1. (Se₇S)(SCl₂)(SeCl₂) [No. 1]: r2SCAN+rVV10 average volume per atom 27.9 A^3/atom
2. Mn₂VF₆ [No. 162]: HSE06 average volume per atom 12.7 A^3/atom
3. LaCu2Ga [Pmma], no spin: r2SCAN+rVV10 average volume per atom 18.6 A^3/atom
4. VCoB₈ [No. 10]: r2SCAN average volume per atom 7.4 A^3/atom
5. Nb₂CAs MAX phase [No. 194]: r2SCAN average volume per atom 14.4 A^3/atom
6. BaCdAsF [P4/nmm]: r2SCAN+rVV10 average volume per atom 23.0 A^3/atom
7. MnMo2O4 [Fd-3m]: r2SCAN+U average volume per atom 12.6 A^3/atom
8. Li3GaH6 [R-3]: r2SCAN average volume per atom 8.7 A^3/atom
9. Ba₂SiO₄ [No. 164]: r2SCAN average volume per atom 17.1 A^3/atom; vs experiment: Ba2SiO4 (Pnma): volume = 15.84 Å³/atom (diffraction)
10. CaAl₂O(BO₃)₂ [No. 167]: r2SCAN average volume per atom 13.1 A^3/atom
11. Pa3P4 [I-43d]: r2SCAN average volume per atom 20.4 A^3/atom; vs experiment: volume = 20.00 Å³/atom (diffraction)
12. GdTiSbO₆ [No. 149]: r2SCAN+U average volume per atom 12.8 A^3/atom